Simulation summary

[AM05] Sn3Ge3Se5Te (P4mm), +1.6% (001) biaxial strain: computed minimum direct band gap = 0.224 eV
[r²SCAN] wurtzite boron monophosphide: average volume per atom = 11.6 A^3/atom; vs experimental value: BP (F-43m): volume = 11.68 Å³/atom (diffraction)